Computed values

Task: estimate the DFT-PBEsol result for NiFeMn2 in P4/mmm.
Answer: volume 11.2 Å³ per atom

Task: estimate the DFT-r2SCAN result for ordered In0.5Ga0.5Te in I4/mcm (biaxially strained by +2.4% in the (001) plane).
Answer: volume 32.1 Å³ per atom

Q: What does PET-OMat-S (machine-learned potential) give for Cd2NF in R-3m?
A: The volume is 15.2 Å³ per atom.

Q: What does MACE-MPA-0+D3(BJ) (machine-learned potential) give for MoSSe in P-6m2 (uniaxially strained by -0.5% along [11-20])?
A: The volume is 18.9 Å³ per atom.

Task: estimate the DFT-PBE result for LiInO in P4/mmm (biaxially strained by +0.5% in the (001) plane).
Answer: volume 14.0 Å³ per atom

Task: estimate the MACE-MPA-0 (machine-learned potential) result for ZrHf4C2N3 in Imm2 (biaxially strained by +0.5% in the (001) plane).
Answer: volume 12.2 Å³ per atom

Experiment gives NbLiO3 (R-3c) a volume of 10.29 Å³/atom (diffraction).
Task: estimate the PET-OMat-S (machine-learned potential) result for paraelectric NbLiO3.
Answer: volume 11.1 Å³ per atom

Task: estimate the PET-OMAD-S (machine-learned potential) result for Ga3InN3As in P3m1.
Answer: volume 14.9 Å³ per atom

Q: What does PET-OMAD-S (machine-learned potential) give for BaSrHf2S6 in P-6m2?
A: The volume is 23.7 Å³ per atom.

Task: estimate the DFT-PBE result for GeMg2Se3 in P-3m1.
Answer: volume 21.7 Å³ per atom

Q: What does DFT-PBEsol give for VNiTe4 in P21/m (uniaxially strained by +1.2% along [010])?
A: The volume is 23.8 Å³ per atom.

Task: estimate the PBE+D3(BJ) result for ordered W0.75Mo0.25STe in Pm.
Answer: volume 21.5 Å³ per atom

Task: estimate the optB88-vdW result for ScNbPSe2 in R3m.
Answer: volume 21.1 Å³ per atom

Task: estimate the PBE+D3(BJ) result for ordered Hf0.75Zr0.25Se2 in P2/m.
Answer: volume 24.3 Å³ per atom

Task: estimate the DFT-r2SCAN result for Al3Ga2InN6 in Cm.
Answer: volume 11.5 Å³ per atom

Task: estimate the rev-vdW-DF2 result for ScYAl4N6 in Cm.
Answer: volume 12.1 Å³ per atom

Q: What does Stillinger-Weber (force field) give for ordered Zn0.5Cd0.5Se0.5Te0.5 in Pmm2 (uniaxially strained by +1% along [010])?
A: The volume is 28.1 Å³ per atom.

Task: estimate the MACE-MPA-0 (machine-learned potential) result for Ti2BiNaO6 in C2/m.
Answer: volume 15.9 Å³ per atom

Task: estimate the PET-MAD-S 1.6 (machine-learned potential) result for ordered ZnS0.2Se0.4Te0.4 in R3m (uniaxially strained by +2.4% along [11-20]).
Answer: volume 24.6 Å³ per atom

Task: estimate the RPBE result for Sn4Ni3Au in P2/m.
Answer: volume 19.4 Å³ per atom

Task: estimate the DFT-PBE result for ordered Cd0.5Zn0.5S0.5Se0.5 in P3m1 (biaxially strained by +2% in the (0001) plane).
Answer: volume 25.5 Å³ per atom

Q: What does MACE-MPA-0 (machine-learned potential) give for NiFeO2 in P4/mmm (biaxially strained by -2.25% in the (001) plane)?
A: The volume is 10.0 Å³ per atom.

Q: What does MEAM (force field) give for Fe3Mn in P4/mmm?
A: The volume is 11.8 Å³ per atom.

Task: estimate the DFT-r2SCAN result for CdPb3Te4 in I4/mmm.
Answer: volume 33.2 Å³ per atom

Q: What does PET-OMAD-S (machine-learned potential) give for Hf2CSi in R-3m?
A: The volume is 15.3 Å³ per atom.

Task: estimate the DFT-PBEsol result for InMo3Se3 in P63/m.
Answer: volume 21.2 Å³ per atom

Q: What does DFT-PBE give for Zr4Co7Ge6 in Im-3m (+3.6% biaxial strain in the (111) plane)?
A: The volume is 15.1 Å³ per atom.

Experiment gives unstrained ZnS (P63mc) a volume of 19.81 Å³/atom (diffraction).
Task: estimate the PBEsol+D3 result for wurtzite ZnS in P63mc (biaxially strained by +1.5% in the (10-10) plane).
Answer: volume 19.0 Å³ per atom

Task: estimate the DFT-PBEsol result for Nb3TiO8 in Immm (external pressure of 8 GPa).
Answer: volume 11.0 Å³ per atom

Q: What does GFN1-xTB (tight binding) give for ordered Sn0.125Si0.375Ge0.5 in Cc?
A: The volume is 24.1 Å³ per atom.

Q: What does DFT-PBE give for ordered Ni2Si0.25Ge0.75 in P-6m2 (external pressure of 8 GPa)?
A: The volume is 11.3 Å³ per atom.

When Ga (Cmcm) is measured, the volume is 18.63 Å³/atom (220 K, diffraction).
Q: What does rev-vdW-DF2 give for Ga in Fm-3m?
A: The volume is 19.2 Å³ per atom.